r²SCAN+SOC run on CaRu2Ga3 in Cmcm, (1 1 0) surface plane, 12.1 Å thick finished: average DOS within approximately ±0.2 eV of the Fermi level = 0.538 states/eV per atom
DFT (r2SCAN) run on Heusler NbCo2Al, substitutional In on the Nb site, 1 in every 8 substituted finished: length of lattice vector a = 5.934 Å, average bond length at the dopant site (8 nearest neighbors) = 2.630 Å, per-atom volume change ΔV/V0 = 0.212 %
SCAN run on Na3InCl6 in R3, Pb substituting for Na (site 3 of 3), 1 in 9 (remark: doubtful: it includes the strain energy of another functional's geometry) finished: substitution energy = 3.05 eV
hybrid DFT (HSE06) run on Ag6Ga4Al2Se9S3 in P1 (remark: doubtful: it includes the strain energy of another functional's geometry) finished: ΔH_mix relative to Ag3Ga2AlSe6 (I-4) and Ag3Ga2AlS6 (I-4) = 4.025 meV per atom
DFT (r2SCAN) run on Mg4Au5Al in P4/mmm finished: formation energy per atom = -0.55 eV/atom
DFT (r2SCAN) run on NdCuSi in P63/mmc finished: atomic volume = 20.2 Å3/atom [expt.: volume 20.01 Å³/atom (diffraction)]
Stillinger-Weber (force field) run on Cd4HgS5 in Imm2 finished: Hill shear modulus = 37.66 GPa, Hill Young's modulus EH = 94.08 GPa, Voigt-Reuss-Hill Poisson ratio ν_VRH = 0.249, speed of sound (longitudinal, polycrystalline) = 4.565 km s⁻¹, polycrystalline shear wave velocity = 2.639 km s⁻¹, elastic Debye temperature θD = 298.7 K
DFT (r2SCAN) run on ZrTiAs2 in R3m, neutral As antisite on the Zr site, 28-atom supercell finished: mean radial shift ⟨Δr⟩ of the defect's first neighbours (negative if inward) = -0.010 Å, maximum change in position of a host atom = 0.132 Å
r²SCAN+SOC run on Ta7Mo in P2/m, substitutional Nb on the Ta site (site 2 of 4), 1 in every 28 substituted finished: average DOS within approximately ±0.4 eV of the Fermi level = 1.170 states/eV per atom
SOGGA run on Nb7Au in P4/mmm, substitutional Ti on the Nb site (site 3 of 3), 1 in every 28 substituted finished: average DOS within approximately ±0.4 eV of the Fermi level = 0.875 states/eV per atom
hybrid DFT (HSE06) run on Zr4PdAg in P4/mmm, (1 1 0) surface plane, 9.3 Å thick finished: work function = 3.57 eV
MS-PBEl run on TiMnSb in P4/nmm, (1 0 0) surface plane, 10.2 Å thick (remark: doubtful) finished: work function = 3.92 eV
MACE-MPA-0 (machine-learned potential) run on osmium ditelluride (OsTe2) in Pnnm finished: formation energy per atom = -0.10 eV/atom
DFT (PBEsol) run on SrLa4Se5 in I4/mmm, (1 0 0) surface plane, 8.5 Å thick finished: average DOS within approximately ±0.2 eV of the Fermi level = 0.613 states/eV per atom
DFT (PBEsol) run on La2STe2 in Cmc21, (010) surface, 8.8 Å film finished: electron affinity = 2.62 eV
DFT (PBEsol) run on TaNb2WMo4 in P2/m finished: atomic volume = 16.1 Å3/atom
DFT (r2SCAN) run on Ba4ScBi3O12 in Im-3m, neutral Sc-on-Bi antisite, 40-atom cell finished: mean radial shift ⟨Δr⟩ of the defect's first neighbours (negative if inward) = 0.002 Å, maximum change in position of a host atom = 0.079 Å
DFT (PBEsol) run on BeZnSi2P4 in I-4, substitutional Cd on the Zn site, 1 in every 5 substituted finished: calculated widest gap in the density of states around EF = 1.173 eV, calculated energy gap between occupied and unoccupied states = 1.173 eV
DFT-LDA run on Bi3Sb3S2Te7 in P1, substitutional Se on the Te site (site 1 of 7), 1 in every 14 substituted (remark: doubtful: it includes the strain energy of another functional's geometry) finished: substitution energy = -0.29 eV
PBEsol+DMFT run on MnCo2Ge in Fm-3m, Cd substituting for Mn, 1 in 8 finished: largest long-lived d-shell local moment in the paramagnetic state = 3.453 μB, max. d-shell μ_inst = 3.626 μB
DFT (PBEsol) run on In2AsPS6 in Imm2 finished: me* = 0.28 m0
hybrid DFT (HSE06) run on SnGe2SiSe8 in P-4, neutral Sn-on-Si antisite, 48-atom cell finished: calculated widest gap in the density of states around EF = 2.625 eV, calculated energy gap between occupied and unoccupied states = 2.625 eV
WC run on PdNiSb in F-43m (remark: doubtful: it includes the strain energy of another functional's geometry) finished: formation energy per atom = -0.14 eV/atom
DFT (PBEsol) run on ZnSnSb2 in I-42d, Fe substituting for Sn, 1 in 8 finished: substitution energy = 1.71 eV